[HSE06 hybrid DFT] BaAs₃ (space group C2/m): volume per atom = 28 Å³/atom
[PET-OMAD-S (machine-learned potential)] Mg₃Cu₆Al₂Ga (space group C2/m): volume per atom = 14 Å³/atom
[PET-OMat-S (machine-learned potential)] MoIr3 (space group P63/mmc), +0.75% biaxial strain in the (0001) plane: volume per atom = 15 Å³/atom; vs experiment: unstrained MoIr3 (P63/mmc): volume 14.29 Å³/atom (diffraction)
[MS0] Nb₆As₅P (space group P6̄2m): volume per atom = 17 Å³/atom
[BEEF-vdW] SrRuTeO₆ (space group P312), -0.8% uniaxial strain along [0001]: volume per atom = 15 Å³/atom
[vdW-DF2] Mg2Cd3SSe4 (space group R3m), +1.5% biaxial strain in the (0001) plane: volume per atom = 30 Å³/atom
[PET-OMAD-S (machine-learned potential)] Al2InGa2As5 (space group Cm): volume per atom = 24 Å³/atom
[HSE06 hybrid DFT] Zn₂Si (space group Fm3̄m), +1% biaxial strain in the (001) plane: volume per atom = 17 Å³/atom
[PET-OMAD-S (machine-learned potential)] α-GeTe, +1% uniaxial strain along [11-20]: volume per atom = 26 Å³/atom; vs experiment: unstrained GeTe (Fm-3m): volume 27.27 Å³/atom (diffraction)
[optB88-vdW] BaAgP (space group P6₃/mmc): volume per atom = 27 Å³/atom; vs experiment: volume 25.76 Å³/atom (diffraction)
[HSE06 hybrid DFT] TiIrAl₂ (space group Cmmm): volume per atom = 15 Å³/atom
[r2SCAN+D3(BJ)] ScSCl (space group P6̄m2): volume per atom = 26 Å³/atom
[N12] HfSn₂O₆ (space group P3̄1m), +1.2% uniaxial strain along [0001]: volume per atom = 12 Å³/atom
[SevenNet-l3i5 (machine-learned potential)] La₃LuCu₄O₄ (space group I4mm): volume per atom = 20 Å³/atom
[SCAN+rVV10] In₂Ga₂Se₃Te (space group R3m): volume per atom = 28 Å³/atom
[r2SCAN+SOC] SrHgSn (space group P6₃mc), +2% uniaxial strain along [0001]: volume per atom = 29 Å³/atom
[PET-OMAD-S (machine-learned potential)] RbHSe (space group P2₁/m): volume per atom = 28 Å³/atom
[r2SCAN meta-GGA] zinc-blende BP, -3.6% biaxial strain in the (111) plane: volume per atom = 11 Å³/atom; vs experiment: unstrained BP (F-43m): volume 11.68 Å³/atom (diffraction)
[SevenNet-l3i5 (machine-learned potential)] Ba3SrAu2O4Cl2 (space group Cm): volume per atom = 26 Å³/atom
[DFT-LDA] C₂HgN₂ (space group I4̄2d), at 1.5 GPa: volume per atom = 17 Å³/atom; vs experiment: C2HgN2 (I-42d) at ambient pressure: volume 20.90 Å³/atom (diffraction)
[PET-MAD-S 1.6 (machine-learned potential)] NaGaIn₂I₆ (space group R3̄): volume per atom = 39 Å³/atom
[PET-OMAD-S (machine-learned potential)] CsLiTe (space group P4/nmm): volume per atom = 34 Å³/atom
[HSE06 hybrid DFT] LaScGa₂ (space group P4/mmm), -0.5% uniaxial strain along [001]: volume per atom = 23 Å³/atom
[r2SCAN meta-GGA] Sr₂Sc₂O₅ (space group C2/m): volume per atom = 15 Å³/atom
[r2SCAN meta-GGA] Mo₂PtRh (space group I4/mmm): volume per atom = 15 Å³/atom
[SOGGA11-X] LiSr₄B₃N₆ (space group Im3̄m): volume per atom = 15 Å³/atom; vs experiment: volume 14.80 Å³/atom (diffraction)
[r2SCAN+SOC] NbTa2C2 (space group R-3m): volume per atom = 13 Å³/atom
[DFT (PBEsol)] RuPdGa₂ (space group P4/mmm): volume per atom = 14 Å³/atom
[r2SCAN meta-GGA] ScLaZnIn (space group F4̄3m): volume per atom = 25 Å³/atom
[DFT-LDA] rock-salt MgS: volume per atom = 17 Å³/atom; vs experiment: volume 17.61 Å³/atom (diffraction)
[DFT (PBEsol)] CoCN2 (space group P63/mmc), -3% biaxial strain in the (0001) plane: volume per atom = 8 Å³/atom
[rVV10] HfZr₂Se₃Te₃ (space group P31m): volume per atom = 29 Å³/atom